Simulation summary

[G0W0 from r2SCAN (with r2SCAN's spin-orbit coupling added)] YAl3Te6 (space group P-31c): calculated direct QP gap (G₀W₀+SOC) = 2.84 eV, calculated energy difference between the lowest direct and fundamental quasiparticle gaps (G₀W₀ including spin–orbit coupling) = 0.00 eV
[DFT (r2SCAN)] BaLa3Ru7IrB8 (space group P-1): specific surface energy of the easiest face in its most favourable termination = 0.41 J/m^2, work function ϕ of the energetically favoured termination of the easiest-to-form crystal face = 1.90 eV
[PBE0] Zr7Sn16TcO47F (space group Cm): volume = 12.2 Å3/atom
[a learned potential, on slabs that it relaxed and DFT didn't] yttrium scandium gallium garnet (Y3Sc2Ga3O12): Wulff-averaged surface energy from slabs optimized by a machine learning interatomic potential without DFT relaxation = 1.90 J/m^2, area fraction of the dominant facet family in the Wulff shape (MLIP-relaxed slabs, no DFT relaxation) = 69 %, equilibrium crystal shape (ECS) flatness (slabs relaxed by ML potential, not DFT) = 1, elongation of the Wulff polyhedron based on surface slabs relaxed by a machine-learned force field instead of DFT = 1, equilibrium morphology sphericity (slabs optimised by ML potential, not by DFT) = 0.97
[SCAN] BeAl27C20As (space group Cm): theoretical density = 3.08 g/cm³
[r2SCAN+rVV10] PbLaS (space group P4/nmm), (111) face (remark: perhaps lowered by a distortion): E_surf = 0.69 J/m^2
[HSE06+D3] LiCd2AlTe4 (space group Pmn2_1): calculated electronic band gap = 2.63 eV
[r2SCAN+rVV10] ZnVOF5 (space group I4mm): theoretical density = 3.40 g/cm³, E_compound − E_competing phases = 33 meV per atom, energy of cohesion = 4.51 eV/atom
[DFT (r2SCAN)] Th2U2Hf5P10 (space group P-1) (remark: the magnetic order is undecided): net spin moment = 0.00 μB per atom
[r2SCAN+rVV10] La5Au2Bi (space group I4/mcm): calculated electronic band gap = 0.00 eV
[hybrid DFT (HSE06)] Al2Cr4O9 (space group P-3c1): volume = 9.2 Å3/atom
[hybrid DFT (HSE06)] beta-InSe: calculated electronic band gap = 1.09 eV; vs lab value: band gap = 1.34 eV (single crystal, 17 K, optical absorption edge)
[DFT (r2SCAN)] Bi2Ge2S5 (space group Pnma), (302) surface (remark: may be polar): E_surf = 0.24 J/m^2
[DFT (r2SCAN)] Ti2Hg4N (space group P-3m1): net spin moment = 0.00 μB per atom
[DFT (r2SCAN)] rhombohedral Zn2GeO4: net spin moment = 0.00 μB per atom
[DFT (r2SCAN)] LaTi3VN5 (space group Pmmn): theoretical density = 6.14 g/cm³, E_compound − E_competing phases = 83 meV per atom, energy of cohesion = 6.33 eV/atom, N(EF) = 0.37 per eV per atom
[r2SCAN+rVV10, against HSE06's band edges] GaAl6Sb7 (space group P6_3), H interstitial (H_i): donor ionization energy = 1.10 eV, acceptor ionisation energy (EA − EV) = 0.39 eV, depth of the deepest CTL from the closest band edge = 0.39 eV, E_f(H_i⁺, EF = E_VBM) = 1.57 eV
[r2SCAN+U, scaled to measurement] PbSb2O6-type CaSb2O6 (space group P-31m): r²SCAN+U emission energy Eem of Mn²⁺ = 2.48 eV
[DFT (r2SCAN)] ZnBeS2 (space group Pmn21): theoretical density = 3.41 g/cm³, E_compound − E_competing phases = 25 meV per atom, energy of cohesion = 3.87 eV/atom
[r2SCAN+rVV10] Ag2MnGaSe4 (space group I-4): volume = 24.6 Å3/atom
[r2SCAN+rVV10] Ru2HfSi (space group Fm-3m): volume = 14.4 Å3/atom
[DFT (r2SCAN)] HfSbN (space group Cmcm): ΔHf = -1.10 eV/atom
[DFT-PBEsol] MoP2 (space group Pm): net spin moment = 0.00 μB per atom
[DFT (r2SCAN)] Cs8Zr3Ti11GeTaAsO35 (space group P1): volume = 17.9 Å3/atom